Simulation summary

PBEsol+D3(BJ) predicts that beryllia in P42/mnm (ε_biax = +2.4% in the (100) plane) has a volume of 7.2 Å³/atom. Experimentally, unstrained BeO (P42/mnm) has a volume of 6.97 Å³/atom (diffraction). PET-OMat-S (machine-learned potential) gives Nb2PdSi2 in Immm (uniaxial strain ε = +1.5% along [100]) a lowest optical phonon at the zone centre (negative if imaginary) of 112.9 cm⁻¹. HSE06 predicts that ZrNi2P2 in I4/mmm (ε_biax = -1% in the (100) plane) (remark: without LO-TO splitting) has a highest zone-center phonon frequency of 504 cm-1. PBEsol predicts that NbVAu2Al2 in C2/m has a density of states within about 0.4 eV of the Fermi level of 0.762 states/eV per atom, a spin polarisation near the Fermi level of 16.23 %, a highest zone-centre vibration of the computed cell of 329.8 cm⁻¹, a largest spin moment on one atom of 1.713 μB and an energy of mixing from NbAuAl and VAuAl in the P63/mmc structure of -14.92 meV/atom.